Computed values

BaAu2F12 (P-4m2) by r2SCAN+D3(BJ) => theoretical electronic band gap 2.19 eV
cubic Ag₃PO₄ by MACE-MPA-0+D3(BJ) (machine-learned potential) => V/N 13.9 A^3/atom; vs measured: volume = 13.68 Å³/atom (diffraction)
Ta₂Pt₉Ni (P4/mmm) by r2SCAN (remark: doubtful) => minimum optical phonon frequency ω_min at the Γ point (imaginary modes negative) 58.03 cm-1
Ti6In2O (P-3m1), started as P-3m1 by PBEsol => electronic density of states near the Fermi level (within about 0.2 eV) 1.112 states/eV per atom